PET-OMat (a learned potential that was trained on PBE), at its own relaxed structure and not DFT's predicts that Ni2TiSn in Fm-3m has a volume of 14 Å^3/atom. In the lab, it shows a volume of 14.11 Å³/atom (diffraction).
r2SCAN0 gives alpha-VIr a volume of 14 Å^3/atom. Experiment gives it a volume of 13.67 Å³/atom (diffraction).
rVV10 predicts that chromium tetraphosphide (CrP4) in C2/c has a volume of 16 Å^3/atom.
HSE predicts that CeNi2Al3 in P6/mmm has a volume of 17 Å^3/atom.
B3LYP predicts that LuCo3 in R-3m has a volume of 15 Å^3/atom.
MS2 gives PdCrO2 in R-3m a volume of 11 Å^3/atom.
PET-OMat (a learned potential that was trained on PBE), at its own relaxed structure and not DFT's predicts that rhombohedral indium monoselenide has a volume of 33 Å^3/atom.
r2SCAN+rVV10 predicts that sodium bromate (NaBrO3) in P2_13 has a volume of 14 Å^3/atom. Measurements on it find a volume of 15.09 Å³/atom (diffraction).
HSE gives rhombohedral perovskite praseodymium aluminate a volume of 11 Å^3/atom. Measurements on it find a volume of 10.78 Å³/atom (diffraction).
GGA-PBEsol predicts that B2 YRh has a volume of 19 Å^3/atom. As measured, it has a volume of 19.77 Å³/atom (diffraction).
HSEsol predicts that Zr2Co in I4/mcm has a volume of 19 Å^3/atom. As measured, it has a volume of 18.62 Å³/atom (diffraction).
GGA-PBEsol gives EuO in Fm-3m a volume of 15 Å^3/atom. Experiment gives it a volume of 17.01 Å³/atom (diffraction).
HSEsol gives Cu4O3 in I41/amd a volume of 12 Å^3/atom. When it is measured, the volume is 12.09 Å³/atom (diffraction).
rVV10 predicts that Hg3AsS4Br in P6_3mc has a volume of 26 Å^3/atom.
optB86b-vdW gives D8₈ Mn5Si3 a volume of 11 Å^3/atom. Measurements on it find a volume of 12.44 Å³/atom (diffraction).
BEEF-vdW gives tetragonal BiOCl in P4/nmm a volume of 21 Å^3/atom. Experimentally, it has a volume of 18.49 Å³/atom (293 K, diffraction).
GGA-PBE predicts that Hg3Se2Br2 in C2/m has a volume of 32 Å^3/atom. In experiments on it, the volume is 28.79 Å³/atom (diffraction).
GGA-PBEsol gives FeSb2O4 in P4_2/mbc a volume of 15 Å^3/atom. When it is measured, the volume is 15.58 Å³/atom (diffraction).
r2SCAN+U predicts that yttrium chromate(V) (YCrO4) in I4_1/amd has a volume of 13 Å^3/atom. Experiment gives it a volume of 13.17 Å³/atom (diffraction).
vdW-DF3-opt2 gives sodium trihydrogen selenite (NaH3Se2O6) in P2_1/c a volume of 12 Å^3/atom.
PBE+D3 predicts that bytízite (Cu3SbSe3) (remark: it relaxed far from the starting structure) has a volume of 19 Å^3/atom. Experiment gives it a volume of 20.70 Å³/atom (diffraction).
vdW-DF2 gives SbSeI in Pnma a volume of 38 Å^3/atom. When it is measured, the volume is 31.15 Å³/atom (diffraction).
revPBE predicts that NbIr in P4/mmm has a volume of 16 Å^3/atom. In experiments on it, the volume is 15.67 Å³/atom (diffraction).
r2SCAN+D3 predicts that zircon-type cerium orthovanadate has a volume of 15 Å^3/atom. Measurements on it find a volume of 14.73 Å³/atom (diffraction).